DFT results

crystal; space group; functional; result; expt.
F6FeGaNa; P42nm; r2SCAN; V/N 12.0 Å³ per atom; -
LaRh2Cu3; P6/mmm; r2SCAN; net magnetic moment μ 0.00 Bohr magnetons per atom; -
CaGaSn; P3m1; r2SCAN+rVV10; net magnetic moment μ 0.00 Bohr magnetons per atom; -
O6P2Zn; I4122; PBE; net magnetic moment μ 0.00 Bohr magnetons per atom; -
GaIn4RhU; P4/mmm; r2SCAN; "calculated density 9.30 g/cm³; formation energy ΔEcp relative to the most competing phases 35 meV/atom; atomization energy per atom 3.74 eV per atom; DOS at EF 0.38 per eV per atom"; -
ordered WTe1.5Se0.5; Pmn21; r2SCAN+rVV10; formation energy -0.19 eV per atom; -
MgP4; P21/c; r2SCAN+rVV10; "calculated density 2.52 g/cm³; atomization energy per atom 3.60 eV per atom"; density 2.56 g/cm³ (CdP4 type, powder, directly measured density)
F3MnO3Ta; R3; r2SCAN+U; "shear modulus G 63 GPa; Young's modulus E 128 GPa"; -
Cr5CsSe8; C2/m; PBE; V/N 22.4 Å³ per atom; -
RbAcSiSe4; P21; r2SCAN+rVV10; formation energy -1.53 eV per atom; -
Cs3Mn2O6; R3m; r2SCAN+U; V/N 20.1 Å³ per atom; -
KCaF3; Pnma; HSE06; computed direct gap Eg^dir 8.99 eV; band gap 10.86 eV
YIr3B2; P6/mmm; PBE; V/N 13.6 Å³ per atom; YIr3B2 (C2/m): volume 13.18 Å³/atom (diffraction)
B6O10Pb; C2/c; HSE06; formation energy -2.32 eV per atom; B6O10Pb (phase not stated): formation enthalpy -1003 kcal/mol, or -2.558 eV/atom (polycrystal, 298 K, solution calorimetry)
Mn3S16; P-1; PBE; V/N 27.6 Å³ per atom; -
Al2I8Pt; C2/m; r2SCAN+rVV10; V/N 39.6 Å³ per atom; -